Computed values

Ag2Cu3NiSn2 (space group Amm2), -2% biaxial strain in the (001) plane by LAK → D(E) averaged from about 0.2 eV below to about 0.2 eV above E$_F$ 0.352 states/eV per atom
BaSrMn2O6 (space group P63/mmc), +1% biaxial strain in the (0001) plane by CHGNet 0.3.0 (machine-learned potential) (remark: not the ground state) → total energy per atom referenced to zero strain 1.321 meV per atom, average in-plane stress (tensile positive) 1.621 GPa
SrPbTiSnO$_6$ (space group R3m, #160), ε_[0001] = +1.5%, uniaxial by DFT (PBE) → lattice parameter along the a axis 5.682 Å, unit cell dimension c 14.28 Å, density 6.955 g/cm3, mean nearest-neighbour distance 2.132 Å, shortest Sr nearest-neighbour distance 2.803 Å, maximum first-shell Sr–neighbour separation r$_{max}$ 2.978 Å
ordered GaTe$_{0.5}$Se$_{0.5}$ (space group P$\bar{6}$m2, #187), at 3 GPa by PET-OMat-S+D3(BJ) (machine-learned potential) → V/N 25.1 Å³/atom
TaSbO5 (space group I4mm), at 5 GPa by PET-MAD-S 1.6 (machine-learned potential) → V/N 17.6 Å³/atom
tetradymite-type Sb$_2$SeTe$_2$ by PET-OMat-S+D3(BJ) (machine-learned potential) (remark: without LO-TO splitting) → maximum zone-center phonon frequency (no LO-TO splitting) 180 cm-1 [experiment: highest zone-centre phonon 168 cm⁻¹ (rhombohedral tetradymite-type, 300 K, polarised micro-Raman)]
TaNbO$_5$ (tantalum niobium oxide) (space group Cm, #8) by r2SCAN meta-GGA → V/N 17.3 Å³/atom
TiSnS$_4$ (titanium tin sulfide) (space group P$\bar{3}$m1, #164), -1.6% (0001) biaxial strain by PBE+D3(BJ) → V/N 20.0 Å³/atom
SrBiTe$_2$F, two-dimensional crystal by LAK → formation energy per atom -1.70 eV per atom
VWN$_2$ (vanadium tungsten nitride) (space group Pmn2$_1$, #31), +4.5% (001) biaxial strain by DFT (PBEsol) → D(E) averaged from about 0.2 eV below to about 0.2 eV above E$_F$ 0.629 states/eV per atom, total energy per atom referenced to zero strain 34.99 meV per atom, average in-plane stress (tensile positive) 10.19 GPa
2H-AlP, sheared by +2.25% between the [11$\bar{2}$0] and [0001] axes by HSE06 hybrid DFT → calculated E$_g$ 2.72 eV [experiment: unstrained AlP (F-43m): band gap 2.42 eV (298 K)]
SnGeSi$_4$N$_8$ (space group Pm, #6), +3% (001) biaxial strain, out-of-plane dimension fixed by GFN1-xTB (tight binding) → total energy per atom referenced to zero strain 21.46 meV per atom, average in-plane stress (tensile positive) 9.296 GPa
ordered Hf$_{0.5}$Zr$_{0.5}$N (space group P$\bar{3}$m1, #164) by SevenNet-0 (machine-learned potential) (remark: without LO-TO splitting) → maximum zone-center phonon frequency (no LO-TO splitting) 622 cm-1
ScYOsMg intermetallic (space group F$\bar{4}$3m, #216) by r2SCAN meta-GGA → D(E) averaged from about 0.2 eV below to about 0.2 eV above E$_F$ 0.654 states/eV per atom, avg. Fermi velocity v$_F$ 4.079 10⁵ m/s
SbBiSe$_2$Te, two-dimensional crystal by DFT (PBEsol) (remark: doubtful) → ionization potential 5.15 eV
C14 Laves phase TiFe$_2$ (space group P6$_3$/mmc, #194), -2.4% (0001) biaxial strain, out-of-plane dimension fixed by DFT-LDA (remark: doubtful) → highest spin magnetic moment among all atomic sites 0.000 Bohr magnetons [experiment: TiFe2 (P63/mmc): ordered moment 1.4 μB (for Fe, the largest, on the 6h site, at 4 K)]
BaSrZrTiO$_6$ (space group F$\bar{4}$3m, #216), +1% (001) biaxial strain by r2SCAN meta-GGA → density 5.607 g/cm3, mean nearest-neighbour distance 2.170 Å, shortest O nearest-neighbour distance 1.959 Å, maximum first-shell O–neighbour separation r$_{max}$ 2.110 Å, relative change in the (001) interplanar spacing -0.568 %
2H-SiC, ε_[11$\bar{2}$0] = -0.5%, uniaxial by EDIP (force field) → softest optical mode frequency at q = 0 (negative if unstable) 304.7 cm-1
MnFe$_2$PdNi$_{12}$ intermetallic (space group R$\bar{3}$m, #166) by PET-OMat-S (machine-learned potential) → C44 75.34 GPa
Ga$_3$B$_3$N$_5$P (space group P3m1, #156) by rev-vdW-DF2 → D(E) averaged from about 0.4 eV below to about 0.4 eV above E$_F$ 0.129 states/eV per atom
ZnS (zinc sulfide) (space group P3m1, #156), -3% (0001) biaxial strain by DFT (PBEsol) → V/N 18.5 Å³/atom [experiment: unstrained ZnS (8-layer polytype, P63mc): volume 19.71 Å³/atom (diffraction)]
Sn$_3$Zn$_3$As$_4$ (tin zinc arsenide) (space group P$\bar{4}$2m, #111), at 0.5 GPa by DFT (PBE) (remark: doubtful) → D(E) averaged from about 0.2 eV below to about 0.2 eV above E$_F$ 0.248 states/eV per atom
ordered GeS$_{0.5}$Te$_{0.5}$ (space group Pm, #6), -1.6% (001) biaxial strain by DFT (PBE) (remark: without LO-TO splitting) → maximum zone-center phonon frequency (no LO-TO splitting) 248 cm-1
B20 CoSi, ε_[110] = -4.5%, uniaxial by PET-MAD-S 1.6 (machine-learned potential) → total energy per atom referenced to zero strain 22.59 meV per atom, tension-positive uniaxial stress -15.80 GPa